Compound, Symmetry, Case, Theory, Remark, Result, lab value
MgZrRhAl, F-43m, -, mBJ, -, average electron effective mass 0.75 m_e, -
Sr2Cr3As2O2, I-4m2, at 8 GPa, DFT (r2SCAN), -, mean density of states in a window of roughly ±0.2 eV centred on E_F 0.243 states/eV per atom; spin polarisation of the electronic states near the Fermi level 4.94 %; largest local spin magnetic moment μ_spin 3.231 μ_B, "Sr2Cr3As2O2 (I4/mmm) at ambient pressure: ordered moment = 3.1 μB (for Cr, 4 K, neutron powder diffraction)"
CdAsP, P3m1, -, DFT (PBEsol), -, lowest zone-center optical phonon frequency (negative if imaginary) 94.71 cm⁻¹, -
Mg2Y2Ag3Au, I4mm, -, DFT (r2SCAN), -, mass density 7.423 g/cm^3; average nearest-neighbor distance ⟨d_NN⟩ 2.933 angstrom; unit-cell parameter a 4.881 angstrom; lattice parameter c 14.03 angstrom; mean interatomic distance between gold and its 14 nearest neighbouring atoms 3.200 angstrom; mean interatomic distance between silver and its 14 nearest neighbouring atoms 3.209 angstrom, -
tetragonal rutile vanadium(IV) oxide, -, -, hybrid DFT (HSE06), -, lowest zone-center optical phonon frequency (negative if imaginary) -201.1 cm⁻¹, -
PoAlGaS4, I-4, -, DFT (PBEsol), -, one-third of the trace of the high-frequency dielectric tensor 7.487; direction-averaged n(0) 2.736; signed birefringence (n_ε − n_ω) -0.425, -
Zn2Cd3Se2Te3, Imm2, at 2 GPa, DFT (PBEsol), doubtful, ε(0) 11, -
ordered W0.5Mo0.5O3, R3m, -, MACE-MPA-0 (machine-learned potential), -, bulk modulus K 115 GPa, -
Fe6SbSi, P4/mmm, -, DFT (PBEsol), -, mean density of states in a window of roughly ±0.2 eV centred on E_F 0.759 states/eV per atom; spin polarisation of the electronic states near the Fermi level -15.65 %; Voigt–Reuss–Hill shear modulus 76.80 GPa; VRH-averaged elastic modulus E 205.3 GPa; second-order elastic constant C11 361.9 GPa; second-order elastic constant C12 96.65 GPa, -
NiY2GeO6, R-3, -, MS1, -, atomic volume 11 Å³/atom, -
In3BP3Sb, P3m1, -, DFT (r2SCAN), -, atomic volume 24 Å³/atom, -
MgSn2S2Se, Immm, -, LAK, -, atomic volume 25 Å³/atom, -
Be3MgSeTe3, R3m, uniaxial [0001] strain of -1.6%, DFT (PBEsol), -, atomic volume 23 Å³/atom, -
CsAuHgTe2, Cmme, -, MACE-MPA-0 (machine-learned potential), without LO-TO splitting, ω_max(Γ) 186 cm⁻¹, -
In3Se2S2, C2/m, -, SG4, -, atomic volume 23 Å³/atom, -
Ca4Mg4SeSTe6, Pm, -, r2SCAN+D3(BJ), doubtful: it includes the strain energy of another functional's geometry, formation energy from the elements -1.5 eV per atom, -
In2SeBr4, I4/mmm, -, hybrid DFT (HSE06), -, mass density 4.104 g/cm^3; average nearest-neighbor distance ⟨d_NN⟩ 2.846 angstrom; unit-cell parameter a 7.629 angstrom; lattice parameter c 8.736 angstrom; nearest-neighbor distance averaged over Br atoms 2.595 angstrom, -
CaTa2O6, C2/m, -, r2SCAN+rVV10, -, atomic volume 14 Å³/atom, CaTa2O6 (Pnma): volume = 12.41 Å³/atom (diffraction)
LaBiRuAlO6, R3, at 12 GPa, r2SCAN+D3(BJ), -, theoretical energy band gap 0.0 eV, -
BaIrRhC2, I-4m2, on the lattice of BaIrRhB2, hybrid DFT (HSE06), -, mean density of states in a window of roughly ±0.2 eV centred on E_F 0.160 states/eV per atom, -
Zr2S2SeTe, P3m1, with the lattice vectors of Pt2S2SeTe, DFT (r2SCAN), -, mean density of states in a window of roughly ±0.2 eV centred on E_F 0.174 states/eV per atom, -
LiCaZrAu, F-43m, -, DFT (r2SCAN), -, atomic volume 21 Å³/atom, -
Fr4ZnAs2, R-3m, -, DFT (PBEsol), without LO-TO splitting, ω_max(Γ) 317 cm⁻¹, -
ScLa2, C2/c, -, hybrid DFT (HSE06), doubtful: it includes the strain energy of another functional's geometry, formation energy from the elements 0.1 eV per atom, -